Simulation summary

crystal; symmetry; system; functional; remark; result; measured
magnesium copper sulfide (MgCu3S4); P4mm; at 16 GPa; DFT (PBE); -; volumetric change -23.14 %; -
Pt-Ni-Al compound PtNi3Al4; P4/mmm; +2.4% biaxial strain in the (001) plane, other dimensions held; DFT-LDA; -; electronic density of states at the Fermi level N(EF) 0.411 states/eV per atom; -
C7Si; P-43m; -; GW (G0W0@PBE); -; calculated energy band gap 3.80 eV; -
Co; Fm-3m; -; r2SCAN meta-GGA; -; net magnetization 1.83 μ_B/atom; saturation moment per atom = 1.7 μB (fcc, bulk phase value)
tantalum niobium phosphide (TaNb2P3); Immm; -; revPBE; -; calculated energy band gap 0.00 eV; -
15R-SZn; -; -; PET-OMat-S (machine-learned potential); -; volume 20.2 Å3/atom; volume = 19.85 Å³/atom (15-layer polytype, diffraction)
Ga3Sc2Sb5; Imm2; -; vdW-DF-C09; -; conduction-band effective mass 0.50 m₀; -
InTe; C2/m; on the lattice of InSe; PBE+D3(BJ); without LO-TO splitting; highest Γ-point phonon frequency 214 cm-1; -
LiO3P; R-3c; -; DFT (PBEsol); -; ε(0) 7.1; -
TaNbN2; Pmm2; +1% biaxial strain in the (001) plane; DFT (PBEsol); -; "E_strained − E_unstrained 4.941 meV atom⁻¹; mean in-plane stress σ∥ (positive = tensile) 7.622 GPa"; -
B4 MgO; -; +1.5% biaxial strain in the (11-20) plane; DFT (PBEsol); without LO-TO splitting; highest Γ-point phonon frequency 520 cm-1; unstrained MgO (rocksalt, Fm-3m): highest zone-centre phonon = 401 cm⁻¹ (powder, IR absorption)
Bi4Se3Te3; P2/m; -; HSEsol; -; calculated lowest direct bandgap 0.482 eV; -
scandium lutetium aluminum oxide (ScLuAl2O6); P2_1/c; at 12 GPa; r2SCAN meta-GGA; -; "cell parameter a 7.645 Å; unit cell dimension b 5.180 Å; c 5.227 Å; crystal density 5.975 g/cm³; ⟨dNN⟩ 1.842 Å; minimum distance from Al to its nearest neighbors 1.718 Å"; -
Hf-Rh-Zn compound Hf2Rh3Zn3; P4mm; -; PET-OMAD-S (machine-learned potential); -; stiffness matrix element C44 60.66 GPa; -
TiZrO4; R-3m; -; r2SCAN meta-GGA; -; "crystal density 5.544 g/cm³; ⟨dNN⟩ 2.080 Å; cell parameter a 3.532 Å; c 33.78 Å; mean distance d_avg of the 8 nearest atoms from the Ti site 2.102 Å"; TiZrO4 (orthorhombic, Pbcn): density = 5.15 g/cm³ (theoretical density from unit cell)
barium strontium zirconium oxide (BaSrZr2O6); Amm2; -; DFT (PBEsol); doubtful; mh* (harmonic average over directions) 1.253 m₀; -